Calculated properties

1. Zr2NbMo3 [R-3m]: PBEsol compression modulus 187 GPa
2. Ca6SO2Cl6 [No. 162]: HSE06+D3(BJ) compression modulus 33 GPa
3. HfPdMn [I4mm]: r2SCAN compression modulus 130 GPa
4. Ta4BaO6 [No. 123]: MACE-MPA-0 (machine-learned potential) compression modulus 192 GPa
5. AlCo3Fe2 [No. 12]: PET-OMat-S (machine-learned potential) compression modulus 166 GPa
6. aluminum selenide (Al2Se3) [No. 109]: PET-OMAD-S (machine-learned potential) compression modulus 26 GPa
7. Sc6PAs5 [No. 12]: PET-MAD-S 1.6 (machine-learned potential) compression modulus 91 GPa
8. UAsS [I4/mmm]: r2SCAN compression modulus 88 GPa [experimental value: UAsS (P4/nmm): bulk modulus 105 GPa (high-pressure energy-dispersive X-ray diffraction)]